Within r2SCAN meta-GGA, an Al2NiPd6(010) slab (Fmmm) (10.3 Å thick film) is found to have a mean nearest-neighbour distance of 2.525 angstrom, a slab thickness between the outermost nuclei of 8.465 angstrom and a shortest nearest-neighbor distance of 2.494 angstrom.
Within r2SCAN+SOC, O substituting for F in PrSF (P4/nmm) (12.5% O) is found to have a total spin magnetic moment of the cell of 14.93 Bohr magnetons, a maximum site-projected spin moment of 1.792 Bohr magnetons and a maximum on-site orbital magnetic moment (absolute value) of 0.415 Bohr magnetons.
Within r2SCAN meta-GGA, Zr_Nb in Co5Nb (F-43m) (1-in-4 replacement) is found to have a length of lattice vector a of 6.630 angstrom, a ⟨d⟩ from the doped site to its 16 NNs of 2.812 angstrom and a per-atom volume change ΔV/V0 of 1.325 %.
Within r2SCAN meta-GGA, neutral V_Au (12-fold site) in Sn2Au3Sr (P-1) (24-atom supercell) is found to have an average DOS within approximately ±0.4 eV of the Fermi level of 0.331 states/eV per atom.
Within HSE06 hybrid DFT, NiTi2 (Cmcm) (remark: doubtful: it includes the strain energy of another functional's geometry) is found to have a formation energy from the elements of -0.26 eV per atom. Measurements on NiTi2 (Fd-3m) find a formation enthalpy of -75.9 kJ/mol (solution calorimetry in liquid Al).
Nb_Te (site 2 of 2) in weberite-type Ag2Te2O7 (1-in-8 replacement) was studied in r2SCAN meta-GGA, where its substitution energy E_sub equals -6.84 eV.
Within HSE06 hybrid DFT, Ga2InAs3 (Pmm2) is found to have a calculated largest spacing between adjacent energy levels near the Fermi level of 0.822 eV and a calculated gap between the highest occupied and lowest unoccupied levels of 0.822 eV.
Zn substituting for Ga (site 3 of 3) in Ga5Al2As7 (Imm2) (1 in 10) was studied in HSE06 hybrid DFT (remark: doubtful: it includes the strain energy of another functional's geometry), where its substitution energy E_sub equals 1.16 eV.
Within DFT (PBEsol), a (0001)-oriented slab of Ni6Sc2Si (thickness ≈ 11 Å, indices referred to the ordered cell) is found to have a WF of 4.69 eV.
Within DFT (PBEsol), Rh6MnCr (P4/mmm) is found to have a magnetization M of 0.43 μB per atom.
Within WC, a MoNbSi(001) slab (Pnma) (16.1 Å thick film) is found to have a calculated band-gap energy of 0.00 eV.
Within r2SCAN meta-GGA, neutral V_Se in Pt2S2SeTe (P2/m) (24-atom supercell) is found to have an average DOS within approximately ±0.4 eV of the Fermi level of 0.320 states/eV per atom.
NiAlMo8W2 (P-1) was studied in HISS, where its average DOS within approximately ±0.4 eV of the Fermi level equals 0.519 states/eV per atom and its mixing energy relative to WMo4Al and WMo4Ni in the C2/m structure equals 9.287 meV per atom.
Within r2SCAN meta-GGA, Sr5Sb4O15 (P-3m1) is found to have a formation energy from the elements of -2.35 eV per atom.
Pb_Al (site 2 of 3) in Al5TaTi4 (P4/mmm) (1-in-20 replacement) was studied in r2SCAN+SOC, where its average DOS within approximately ±0.4 eV of the Fermi level equals 0.719 states/eV per atom.
a CdAg2GeS4(100) slab (I-42m) (5.6 Å thick film) was studied in HSE12, where its electron affinity χ equals 4.21 eV.
NbMoSeTe3 (P3m1) was studied in r2SCAN+rVV10, where its spin polarization near the Fermi level equals -20.41 % and its maximum site-projected spin moment equals 0.576 Bohr magnetons.
Within DFT (PBEsol), Re substituting for Mg in MgC2 (P42/mnm) (1 in 16) (remark: doubtful: two programs disagree under PBEsol) is found to have a maximum site-projected spin moment of 0.458 Bohr magnetons.
Within DFT-LDA, a nanosheet of TiZrHf2Se8 (C2/m) (layer count 1) is found to have an E_vac − E_VBM of 5.61 eV.
The (10-10) surface of Sc3Pt2Sn3 (P-62m) (12.8 Å film) was studied in WC (remark: doubtful: it includes the strain energy of another functional's geometry), where its γ_surf equals 1.54 J m⁻².
Al3CoSc2 (P63/mmc) was studied in DFT (PBEsol), where its C33 equals 231.7 GPa, its C44 equals 89.87 GPa, its Poisson's ratio from the Hill-averaged bulk and shear moduli equals 0.206, its longitudinal wave speed cL in a polycrystal equals 7.482 km/s, its polycrystalline transverse sound velocity equals 4.553 km/s and its Debye temperature from elastic constants equals 591.5 K.
Within vdW-DF-C09, a (010)-oriented slab of ZnCdMgTe3 (thickness ≈ 9 Å, indices referred to the ordered cell) is found to have an electron affinity χ of 3.33 eV.
Within r2SCAN+D3(BJ)-ATM, a neutral As vacancy (site 3 of 6) in In7As6Sb (P1) (28-atom cell) is found to have a calculated gap between the highest occupied and lowest unoccupied levels of 0.000 eV.
Within HSE06 hybrid DFT, a Zn2Hg2CdTe5(010) slab (R3m) (4.5 Å thick film) is found to have an E_vac − E_VBM of 5.73 eV.
F_O (site 4 of 4) in KSO4 (P-1) (1-in-16 replacement) was studied in r2SCAN meta-GGA, where its total spin magnetic moment of the cell equals 1 Bohr magnetons and its maximum site-projected spin moment equals 0.424 Bohr magnetons.
Within SevenNet-0 (machine-learned potential), Fe_V in L12 Ir3V (1-in-8 replacement) is found to have a substitution energy E_sub of 1.68 eV.
P_Se (4-fold site) in SnSr2Se4 (Ama2) (1-in-16 replacement) was studied in r2SCAN+D3(BJ)-ATM, where its substitution energy E_sub equals 2.57 eV.
Within r2SCAN meta-GGA, a neutral Ta-on-Hf antisite in HfTaB4 (P6/mmm) (54-atom cell) is found to have an average outward relaxation of the first-neighbor shell around the defect of -0.010 angstrom and a greatest distance moved by any host atom of 0.011 angstrom.
Neutral V_O (site 2 of 5) in Tl2Se2O5 (P1) (27-atom host supercell, chemical potentials taken from the elemental phases) was studied in HSE06 hybrid DFT, where its formation energy equals 1.86 eV.
Neutral As_i in FeAsO4 (C2) (24-atom supercell) was studied in DD-RSH-CAM, where its calculated gap between the highest occupied and lowest unoccupied levels equals 3.838 eV, its total spin magnetic moment of the cell equals 1 Bohr magnetons and its maximum site-projected spin moment equals 4.220 Bohr magnetons.
Nb2Sr2BaO8 (R3m) was studied in r2SCAN meta-GGA, where its mh* (harmonic average over directions) equals 2.579 mₑ.
AlPtCa (Pnma) was studied in DFT (PBEsol), where its average DOS within approximately ±0.4 eV of the Fermi level equals 0.510 states/eV per atom.